Computed values

Crystal & Symmetry & Case & Method & Result & expt. \\
\hline
WCo2 intermetallic & Fd-3m & - & DFT (r2SCAN) & net magnetization 1.3 μB per atom & - \\
diindium tritelluride & I41md & - & DFT (PBEsol) & mean atomic volume 41 Å^3/atom & In2Te3 (F-43m): volume 35.18 Å³/atom (diffraction) \\
gadolinium aluminum oxide (Gd3AlO) & P-4m2 & at 3 gigapascals & DFT (PBEsol) & change in cell volume -3.248 % & - \\
Ag2MgSiO4 & I-4 & at 4 gigapascals & DFT (PBEsol) & mean atomic volume 12 Å^3/atom & - \\
Cr2Ru3Al & P4/mmm & - & optB88-vdW+SOC & computed energy gap 0.0 eV & - \\
titanium platinum silicide (TiPtSi2) & Pmmm & uniaxial strain ∥ [010]: -1% & DFT (PBEsol) & mean atomic volume 14 Å^3/atom & - \\
α-iron & - & 120° spiral magnetic order & AM05 & density of states within about 0.4 eV of the Fermi energy 1.247 states/eV per atom; maximum spin magnetic moment on a single atom 1.913 μB; relative energy ΔE (FM start = 0) 135.4 meV per Fe atom & Fe (Im-3m): ordered moment 2.2 μB (for Fe, polarized neutron diffraction) \\
Ca2Ag3Ga intermetallic & R-3m & - & DFT (LDA) & mean atomic volume 20 Å^3/atom & - \\